{"formula": "Mn2CaB6", "sg": "Immm", "xc": "PBE", "ΔE_f [eV atom⁻¹]": -0.45}
{"formula": "tetragonal spinel Cr2FeO4", "xc": "r2SCAN+U", "calculated smallest direct gap [eV]": 1.95, "measured": "Cr2FeO4 (Fddd): band gap = 2.5 eV (single crystal, 10 K, optical conductivity onset from reflectivity)"}